Simulation summary

## PdNiGe2 (space group Pmn21)
PBEsol results
lattice constant a: 3.485 angstrom
lattice parameter b: 5.574 angstrom
unit-cell edge length c: 5.989 angstrom

## CuLiS (space group P6₃/mmc, #194)
r2SCAN results
lattice constant a: 3.852 angstrom
unit-cell edge length c: 6.899 angstrom
theoretical density: 3.841 g cm⁻³
mean nearest-neighbour distance: 2.421 angstrom
closest atom–atom distance: 2.224 angstrom

## CdS₄Sc₂ (space group I4̄, #82)
PBE results
lattice constant a: 5.794 angstrom
unit-cell edge length c: 11.48 angstrom

## AsGa₂In₂P₃ (space group R3m, #160), Cd_In (next to 4 P), 1-in-8 replacement
PBEsol results
lattice constant a: 4.011 angstrom
unit-cell edge length c: 40.05 angstrom
mean dopant–neighbour distance over the 4 closest atoms: 2.496 angstrom
volume change per atom: -0.477 %

## HPSr₂ (space group P3m1, #156)
PBEsol results
lattice constant a: 4.398 angstrom
unit-cell edge length c: 6.831 angstrom
theoretical density: 3.007 g cm⁻³
mean nearest-neighbour distance: 2.686 angstrom
closest atom–atom distance: 2.501 angstrom

## Hf₃Se₇TaTe (space group P3m1, #156), Sb_Ta, 1-in-4 replacement
rVV10 results
lattice constant a: 3.803 angstrom
unit-cell edge length c: 25.06 angstrom
mean dopant–neighbour distance over the 6 closest atoms: 2.811 angstrom
volume change per atom: 2.092 %

## Rb2OsBr6 (space group Fm-3m)
PBEsol results
lattice constant a: 10.33 angstrom
theoretical density: 5.060 g cm⁻³
mean nearest-neighbour distance: 2.739 angstrom
closest atom–atom distance: 2.477 angstrom
expt.: a = 10.352 Å (single crystal, 80 K, single-crystal X-ray diffraction)

## AlAsInSb (space group Pmm2, #25), Hg_In, 1-in-8 replacement
PBE results
lattice constant a: 4.271 angstrom
lattice parameter b: 4.408 angstrom
unit-cell edge length c: 6.284 angstrom
mean dopant–neighbour distance over the 4 closest atoms: 2.753 angstrom
volume change per atom: -0.270 %

## Zn2SSe (space group R3m), In substituting for Zn (next to 3 S and 1 Se), 1 in 14
PBEsol results
lattice constant a: 3.941 angstrom
unit-cell edge length c: 19.14 angstrom
mean dopant–neighbour distance over the 4 closest atoms: 2.659 angstrom
volume change per atom: 3.138 %

## AlWRu (space group P3m1)
r2SCAN results
lattice constant a: 2.808 angstrom
unit-cell edge length c: 6.492 angstrom

## AlIn₃N₄ (space group P3m1, #156)
PBEsol results
lattice constant a: 3.419 angstrom
unit-cell edge length c: 11.17 angstrom
theoretical density: 6.275 g cm⁻³
mean nearest-neighbour distance: 2.048 angstrom
mean Al–neighbor distance (4 nearest neighbors): 1.997 angstrom

## Heusler TiAlRu2 (space group Fm-3m), Mn substituting for Ru, 1 in 16
PBEsol results
lattice constant a: 6.024 angstrom
mean dopant–neighbour distance over the 8 closest atoms: 2.641 angstrom
volume change per atom: -0.042 %

## C₂TaTi (space group P4/mmm, #123)
PBEsol results
lattice constant a: 3.095 angstrom
unit-cell edge length c: 4.368 angstrom
theoretical density: 10.04 g cm⁻³
mean nearest-neighbour distance: 2.184 angstrom
closest atom–atom distance: 2.184 angstrom

## Sc3LaN (space group Pm-3m)
LDA results
lattice constant a: 4.538 angstrom

## La5Pb3 (space group P63/mcm), K substituting for La (8-fold site), 1 in 20
r2SCAN results
lattice constant a: 9.597 angstrom
unit-cell edge length c: 7.170 angstrom
mean dopant–neighbour distance over the 8 closest atoms: 3.560 angstrom
volume change per atom: 0.612 %

## GeSb₂Sn (space group I4̄2d, #122)
PBEsol results
lattice constant a: 8.126 angstrom
unit-cell edge length c: 6.184 angstrom
theoretical density: 7.073 g cm⁻³
mean nearest-neighbour distance: 2.935 angstrom
closest atom–atom distance: 2.893 angstrom

## Ge₃N₈Si₃ (space group P6̄, #174), O_N (next to 3 Ge), dopant: O, 6.25%
PBE results
lattice constant a: 7.953 angstrom
unit-cell edge length c: 3.020 angstrom
mean dopant–neighbour distance over the 3 closest atoms: 1.945 angstrom
volume change per atom: 1.870 %

## Au3AgIn (space group P3m1)
PBE results
lattice constant a: 4.600 angstrom
unit-cell edge length c: 5.743 angstrom
theoretical density: 12.84 g cm⁻³
mean nearest-neighbour distance: 2.786 angstrom
closest atom–atom distance: 2.767 angstrom

## Ag2GaAlSe4 (space group I-4), Ge substituting for Ga, 1 in 4
PBEsol results
lattice constant a: 5.931 angstrom
unit-cell edge length c: 11.15 angstrom
mean dopant–neighbour distance over the 4 closest atoms: 2.529 angstrom
volume change per atom: 0.892 %

## Al₈AsP₄Sb₃ (space group R3m, #160)
PBEsol results
lattice constant a: 8.131 angstrom
unit-cell edge length c: 20.00 angstrom

## epsilon-Ag₃Sn (space group Pmmn, #59), In_Sn, dopant: In, 12.5%
PBE results
lattice constant a: 4.870 angstrom
lattice parameter b: 6.095 angstrom
unit-cell edge length c: 5.215 angstrom
mean dopant–neighbour distance over the 12 closest atoms: 3.007 angstrom
volume change per atom: -0.372 %

## zinc-blende indium bismuthide
PBEsol results
lattice constant a: 6.723 angstrom
theoretical density: 7.078 g cm⁻³
mean nearest-neighbour distance: 2.911 angstrom
closest atom–atom distance: 2.911 angstrom

## Al₉Nb₃Ti₄ (space group P4/mmm, #123), vanadium incorporated on the titanium sublattice (site 2 of 3), 1-in-8 replacement
PBEsol results
lattice constant a: 5.575 angstrom
unit-cell edge length c: 8.157 angstrom
mean dopant–neighbour distance over the 12 closest atoms: 2.786 angstrom
volume change per atom: -0.650 %

## Mo₄NbY (space group F4̄3m, #216)
PBEsol results
lattice constant a: 7.537 angstrom

## Cl₄MgZn (space group P4̄m2, #115), Al_Mg, 1-in-4 replacement
r²SCAN+D3(BJ) results
lattice constant a: 3.781 angstrom
unit-cell edge length c: 10.42 angstrom
mean dopant–neighbour distance over the 4 closest atoms: 2.401 angstrom
volume change per atom: 0.786 %

## ZrSe₂ (zirconium diselenide) (space group P3̄m1, #164), Lu_Zr, doped with 11.1% lutetium and biaxially strained by +0.75% in the (0001) plane
PBE+D3(BJ) results
lattice constant a: 3.768 angstrom
unit-cell edge length c: 6.009 angstrom
mean dopant–neighbour distance over the 6 closest atoms: 2.767 angstrom
volume change per atom: -0.130 %

## Se₄TaV (space group P6̄m2, #187)
PBE+D3(BJ) results
lattice constant a: 3.367 angstrom
unit-cell edge length c: 12.46 angstrom

## MoNbSe₄ (space group P6̄m2, #187), Sb_Se (next to 3 Mo), dopant: Sb, 6.25%
rev-vdW-DF2 results
lattice constant a: 3.411 angstrom
unit-cell edge length c: 12.39 angstrom
mean dopant–neighbour distance over the 3 closest atoms: 2.745 angstrom
volume change per atom: -0.719 %

## Ge₂Sc₂Te₅ (space group P3̄m1, #164)
rVV10 results
lattice constant a: 4.234 angstrom
unit-cell edge length c: 17.25 angstrom

## HfPtSSe₃ (space group P3m1, #156)
PBE+D3(BJ) results
lattice constant a: 3.690 angstrom
unit-cell edge length c: 11.19 angstrom

## Cd₂SSe (space group P3m1, #156), Ag_Cd (site 2 of 6), dopant: Ag, 5.56%
r2SCAN results
lattice constant a: 4.232 angstrom
unit-cell edge length c: 20.89 angstrom
mean dopant–neighbour distance over the 4 closest atoms: 2.596 angstrom
volume change per atom: -0.572 %

## CFe₂SiTh (space group Cmcm, #63)
PBEsol results
lattice constant a: 3.867 angstrom
lattice parameter b: 10.57 angstrom
unit-cell edge length c: 6.693 angstrom
expt.: a = 3.863 Å (X-ray diffraction, on the paper's own axes)